DFT results

A sheet of WTe2 was studied in HSEsol, where its IP equals 5.1 eV.

W was studied in DFT-r2SCAN, where its DOS near E_F (about ±0.2 eV) equals 0.391 states/eV per atom and its mean Fermi speed equals 8.580 10⁵ m/s.

Within DFT-PBE, ordered PdSi0.5Ge0.5 (001) in P21 (5.4-Å-thick slab) is found to have a surface energy of 0.7 J/m².

wurtzite InP (10-10) in P63mc (14.5-Å-thick slab) was studied in HSE06@PBE, where its computed lowest direct band-gap energy E_dir equals 1.459 eV. In the lab, InP (P63mc) shows a band gap of 1.42 eV (nanostructure, 300 K, photoluminescence).

Within DFT (LDA), Cd2HgZn2S5 (11-20) in R3m (8.0-Å-thick slab) is found to have an IP of 6.1 eV.

Within DFT (LDA), HfTiMo2S4Te4 in P3m1 (remark: doubtful: it includes the strain energy of another functional's geometry) is found to have an enthalpy of formation of -0.9 eV atom⁻¹.

Within DFT-r2SCAN, Ga substituting for Ge (site 2 of 4) in Ge2Si3 in Imm2 (1 in 12) is found to have a computed widest gap in the density of states around E_F of 0.398 eV and a computed ε(lowest unoccupied) − ε(highest occupied) of 0.000 eV.

Within DFT-PBE, the (100) surface of In3PAsSb in Imm2 (10.9 Å film) is found to have an IP of 4.6 eV.

WMo3S5Se3 in Cm was studied in PBE0, where its computed widest gap in the density of states around E_F equals 2.034 eV and its computed ε(lowest unoccupied) − ε(highest occupied) equals 2.034 eV.

InGaPAs (11-20) in R3m (6.2-Å-thick slab) was studied in DFT-PBE, where its electron affinity equals 4.6 eV.

Within optB88-vdW, a neutral Ta vacancy in TaWSSe3 in P3m1 (24-atom cell, from the pure elements) (remark: doubtful: it includes the strain energy of another functional's geometry) is found to have an E_f of 4.1 eV.

Within LAK, Al5InP4As2 in Cm (remark: doubtful) is found to have a CBM effective mass of 0.35 m₀.

Within MACE-MPA-0 (machine-learned potential), CaLaAlO4 (100) in I4mm (3.7-Å-thick slab) is found to have a surface energy of 1.0 J/m².

Within DFT-PBEsol, rutile TiO2 (100) in P42/mnm (9.2-Å-thick slab) is found to have an IP of 7.7 eV. Experiment gives TiO2 (P42/mnm) an ionisation energy of 8 eV ((110) face).

Within DFT-PBE, GaP (110) (7.8-Å-thick slab) is found to have an IP of 5.4 eV. Experiment gives the (110) surface of GaP (F-43m) an ionisation energy of 6.01 eV ((110) face).

A (100) film of NbSiAs (about 10 Å thick, with Ge for the outermost As) was studied in DFT-PBEsol, where its DOS near E_F (about ±0.2 eV) equals 0.559 states/eV per atom.

Within PET-MAD-S 1.6 (machine-learned potential), a Nb-for-Re substitution (NbRe) in cubic ReO3 in Pm-3m (1 in every 8 substituted) is found to have a substitution energy E_sub of -3.1 eV.

NiCu2Au in P2/m was studied in PET-OMat-S (machine-learned potential), where its compression modulus equals 154 GPa.

Within MACE-MPA-0 (machine-learned potential), LaSi2NbO8 (100) in I-4m2 (10.3-Å-thick slab) is found to have a surface energy of 0.4 J/m².

Within DFT-r2SCAN, skutterudite CoSb3 is found to have a computed widest gap in the density of states around E_F of 0.411 eV and a computed ε(lowest unoccupied) − ε(highest occupied) of 0.411 eV. In the lab, it shows a band gap of 0.23 eV (skutterudite).

Within PBE+D3(BJ), a sheet of Bi2Sb2SeS3Te2 in Pm (1 layer) is found to have a ⟨d_NN⟩ of 2.786 Å, a geometric thickness (center to center of the outermost atoms) of 7.168 Å, an a of 4.081 Å and a cell parameter along the b axis of 7.074 Å.

Within DFT-PBEsol, a (111) film of Ag3In (about 10 Å thick, with Sn for the outermost In) is found to have a ⟨d_NN⟩ of 2.899 Å, a geometric thickness (center to center of the outermost atoms) of 7.636 Å and a nearest-neighbor distance between a substituted site and the rest of the film of 2.936 Å.

Within DFT-PBE, Ta2NbC3 (110) in I4/mmm (9.0-Å-thick slab) is found to have a surface energy of 1.6 J/m².

Within DFT-r2SCAN, ordered BaI0.25Cl1.75 in Pm is found to have a volume of 31 Å³/atom.